Q: What does revPBE give for the (11-20) surface of Zr2Rh2BiSb (zirconium rhodium bismuth antimonide) (No. 160) (slab thickness = 6.8 Å)?
A: The calculated band gap is 0.00 eV.

Q: What does PBE give for the (1 0 0) surface of NiPtGeSi (No. 31) (slab thickness = 5.3 Å)?
A: The work function is 4.65 eV.

Task: estimate the PBE0 result for a Te dopant on an I site (next to 2 Cd) in ordered Cd0.5Hg0.5I2 (No. 115) (1 out of 16) (remark: doubtful).
Answer: calculated widest gap near the Fermi level 1.872 eV

In the lab, TiS2 (P-3m1) shows a volume of 19.14 Å³/atom (diffraction).
Q: What does optB88-vdW give for titanium disulphide (TiS2) (No. 164)?
A: The volume is 19.5 Å³/atom.

Task: estimate the PBEsol result for the (11-20) surface of CoNiSi4 (R-3m) (3.8 Å film) (remark: doubtful).
Answer: density of states within about 0.2 eV of the Fermi level 0.514 states/eV per atom

Task: estimate the LDA result for a sheet of RuFeCl6 (R3) (2 layers).
Answer: largest spin moment on one atom 3.640 μB

Q: What does PBEsol give for TaNb2VO8 (P-1)?
A: The density of states within about 0.4 eV of the Fermi level is 0.498 states/eV per atom, the spin polarisation near the Fermi level is 32.21 % and the largest spin moment on one atom is 1.968 μB.

Task: estimate the PBE result for the (110) surface of Si2SnGe (P4/mmm) (5.4 Å film).
Answer: calculated band gap 0.00 eV

Q: What does PBE give for scandium orthotantalate (ScTaO4) (No. 36)?
A: The volume is 13.1 Å³/atom.

Q: What does r2SCAN give for tungsten diarsenide (WAs2) (No. 12)?
A: The density of states within about 0.4 eV of the Fermi level is 0.392 states/eV per atom.

Task: estimate the PBEsol result for the (1 0 0) surface of FeB-type hafnium monosilicide (slab thickness = 6.8 Å).
Answer: work function 2.93 eV

In the lab, FeBO3 (R-3c) shows an ordered moment of 4.7 μB (for Fe, 77 K).
Task: estimate the HSE06 result for calcite-type iron(III) borate (No. 167).
Answer: calculated widest gap near the Fermi level 3.470 eV, calculated gap between filled and empty levels 3.470 eV and largest spin moment on one atom 4.256 μB

Task: estimate the PBE result for the (0 1 0) surface of HfSnO4 (hafnium tin oxide) (No. 65) (slab thickness = 10.2 Å).
Answer: ionization energy 7.02 eV

Task: estimate the r2SCAN result for the (1 1 0) surface of CsCl-type YCu (slab thickness = 9.7 Å).
Answer: surface energy 1.17 J/m2

Q: What does r2SCAN give for the (1 0 0) surface of intermetallic TaMo (No. 65) (slab thickness = 8.1 Å)?
A: The surface energy is 3.41 J/m2.

Experimentally, TaC (Fm-3m) has a volume of 11.04 Å³/atom (diffraction).
Task: estimate the LDA result for cubic tantalum(IV) carbide.
Answer: volume 10.7 Å³/atom